Calculated properties

crystal	symmetry	system	theory	remark	result	experiment
Ge5Si	#44	-0.75% biaxial strain in the (001) plane	GFN1-xTB (tight binding)	without LO-TO splitting	top optical phonon 316 cm-1	-
LuTiSeO6	#149	at 4 GPa	GGA-PBE	-	volume 11.5 Å³/atom	-
Pb2NiWO6 (lead nickel tungsten oxide)	#87	-	GGA-PBE	-	volume 12.9 Å³/atom	-
ordered Ta0.5Nb0.5C	#187	+1.5% biaxial strain in the (0001) plane	PET-MAD-S 1.6 (machine-learned potential)	-	volume 11.9 Å³/atom	-
Ni-Cu-In compound Ni3Cu3In2	#166	-	PET-OMat-S (machine-learned potential)	-	energy of formation 0.00 eV/atom	-
Hf-Ni-Cu compound Hf2NiCu	#38	-1% biaxial strain in the (001) plane	GGA-PBE	-	density of states within about 0.2 eV of the Fermi level 0.979 states/eV per atom; mean Fermi velocity 2.172 10⁵ m/s; energy relative to the unstrained cell 1.616 meV/atom; mean in-plane stress, positive in tension -2.220 GPa	-
AlF3 (aluminum fluoride)	#167	on the lattice of RhF3	RPBE	doubtful	hole mass (harmonic mean over directions) 2.946 m_e	-
Mo3ReS6Se2	Cm	-1.5% biaxial strain in the (100) plane	PBE+D3(BJ)	-	lattice constant a 25.21 Å; lattice constant b 3.112 Å; lattice constant c 5.428 Å; density 6.577 g/cm³; mean distance to the nearest neighbour 2.407 Å; shortest distance from Re to its first shell of neighbours 2.368 Å	-
ordered GaP0.5As0.5	#8	+1.5% biaxial strain in the (001) plane	HSE06@PBE	-	calculated band gap 1.35 eV	unstrained GaP0.5As0.5 (alloy, F-43m): band gap = 2.0 eV (300 K)
Mn-Li-Sn compound MnLi2Sn	#225	-	GGA-PBE	-	lowest optical phonon at the zone centre (negative if imaginary) 112.9 cm⁻¹	-
ordered W0.5Mo0.5S2	-	2D form, +4% biaxial strain in its plane	Stillinger-Weber (force field)	without LO-TO splitting	top optical phonon 496 cm-1	-
Pb2SbBr	P3m1	-0.75% biaxial strain in the (0001) plane	r²SCAN	-	mean electron mass 0.41 m_e	-
TaW3S8	Pmm2	+1% biaxial strain in the (010) plane	GFN1-xTB (tight binding)	-	volume 17.1 Å³/atom	-
Si8C5Ge3	#8	-	PET-OMat-S (machine-learned potential)	-	volume 13.9 Å³/atom	-
B20 CoSi	-	+1% biaxial strain in the (001) plane	GGA-PBEsol	-	energy relative to the unstrained cell 2.703 meV/atom; mean in-plane stress, positive in tension 4.210 GPa	-
FeCoB2 (iron cobalt boride)	#119	-	AM05	-	density of states within about 0.2 eV of the Fermi level 0.576 states/eV per atom; spin polarisation near the Fermi level -44.36 %; largest spin moment on one atom 1.463 μB	-
ordered In0.5Al1.5O3	#8	-	r²SCAN	doubtful: it includes the strain energy of another functional's geometry	energy of formation -2.83 eV/atom	-
Cr-Mo-Ni compound CrMoNi6	#25	-	PET-OMat-S (machine-learned potential)	-	volume 11.4 Å³/atom	-
ordered YGaAl0.5In0.5N3	#1	+0.75% uniaxial strain along [001]	PET-OMAD-S (machine-learned potential)	-	volume 13.7 Å³/atom	-
Zr3Ta3C4 (zirconium tantalum carbide)	#164	at 5 GPa	GGA-PBEsol	-	calculated band gap 0.00 eV	-
ordered GaTe0.5S0.5	#69	at 3 GPa	HSE	-	calculated band gap 0.00 eV	-
V2Te2P	-	sheet	r²SCAN	-	work function 4.63 eV	-
ordered Ge0.75Sn0.25	#156	-	GGA-PBE	-	energy of formation 0.08 eV/atom	-
La2ScAlO6	P4/mmm	at 5 GPa	r²SCAN	without LO-TO splitting	top optical phonon 789 cm-1	-
Si5Ge7N16	P1	-	HSE06@PBE	-	calculated smallest direct gap 4.889 eV	-
CeNiSi2 (cerium nickel silicide)	#63	-1% biaxial strain in the (001) plane	GGA-PBE	-	lattice constant a 4.070 Å; lattice constant b 16.16 Å; lattice constant c 4.088 Å; density 6.299 g/cm³; mean distance to the nearest neighbour 2.491 Å; shortest distance from Si to its first shell of neighbours 2.283 Å	unstrained CeNiSi2 (CeNiSi2 type, Cmcm): density = 6.12 g/cm³ (X-ray density, X-ray diffraction)
hcp Co	#194	-	EAM (force field)	-	volume 11.1 Å³/atom	volume = 11.07 Å³/atom (diffraction)
Cu2PbGeS4	#82	-	GGA-PBEsol	-	calculated smallest direct gap 0.889 eV	Cu2PbGeS4 (P31): smallest direct gap = 1.78 eV (powder, diffuse reflectance)
CuNbO3	Cmcm	-	MACE-MPA-0 (machine-learned potential)	-	lowest optical phonon at the zone centre (negative if imaginary) -168.7 cm⁻¹	-
MgZn2O3 (magnesium zinc oxide)	#36	Cmc21 order with 44% unlike pairs	rigid-ion Morse (force field)	-	volume 11.8 Å³/atom	-
W3VS7Se	#156	+2% biaxial strain in the (0001) plane	GGA-PBEsol	-	density of states within about 0.4 eV of the Fermi level 0.194 states/eV per atom; spin polarisation near the Fermi level -17.93 %; largest spin moment on one atom 0.465 μB	-
K2MgHfO4	C2/m	-2% uniaxial strain along [001]	GGA-PBE	-	mean electron mass 0.79 m_e	-